According to DFT-PBE, the (100) surface plane of TaHf2C3 (C2/m) (13.6 Å film) has a work function Φ of 3.63 eV. At the DFT (LDA) level, a 2D sheet of TiHfSe2Te2 (Pm) (2 layers) (remark: doubtful) shows a work function Φ of 5.22 eV. According to DFT-PBE, a (001)-oriented film of chromium monophosphide (CrP) (about 9 Å thick, with Sb for the outermost P) has a work function Φ of 4.65 eV. According to DFT-PBEsol, the (001) surface plane of tetragonal molybdenum dioxide (4.7 Å film) has a work function Φ of 3.17 eV. In the lab, MoO2 (P21/c) shows a work function of 5.9 eV (photoemission spectroscopy). According to DFT-PBEsol, the (001) surface plane of eta-Sn4Au (Ccce) (10.0 Å film) has a work function Φ of 4.24 eV. According to DFT-PBE, the (11-20) surface plane of NbZrSi2 (R-3m) (3.7 Å film) has a work function Φ of 4.14 eV. At the DFT (r2SCAN) level, the (100) surface plane of In4CuAg (I422) (10.2 Å film) shows a work function Φ of 4.07 eV. At the DFT-PBEsol level, the (100) surface plane of LaBa3As2 (Immm) (9.3 Å film) shows a work function Φ of 2.16 eV. At the DFT-PBE level, the (100) surface of TiW2 (C2/m) (15.7 Å film) shows a work function Φ of 3.68 eV. At the DFT (LDA) level, the (010) surface of CaSn (Cmcm) (5.6 Å film) shows a work function Φ of 2.73 eV. According to DFT (LDA), a 2D sheet of iron phosphorus trisulfide (FePS3) (C2/m) (2 layers) has a work function Φ of 5.41 eV. Measurements on FePS3 (layered van der Waals crystal, C2/m) find a work function of 4.9 eV ((001) face, UPS). At the DFT-PBE level, the (11-20) surface plane of CoRh (R-3m) (4.0 Å film) shows a work function Φ of 4.35 eV. According to DFT-PBE, the (001) surface plane of rutile vanadium dioxide (P4_2/mnm) (7.1 Å film) has a work function Φ of 4.80 eV. In experiments on VO2 (P21/c), the work function is 4.81 eV. According to DFT (r2SCAN), the (10-10) surface of RuNi (R-3m) (5.3 Å film) has a work function Φ of 4.73 eV. According to r2SCAN+rVV10, a (110)-oriented film of cobalt aluminide (CoAl) (about 10 Å thick, with Ti for the outermost Al) has a work function Φ of 4.89 eV. At the rev-vdW-DF2 level, the (010) surface plane of VTiSi4 (Amm2) (7.0 Å film) shows a work function Φ of 4.75 eV.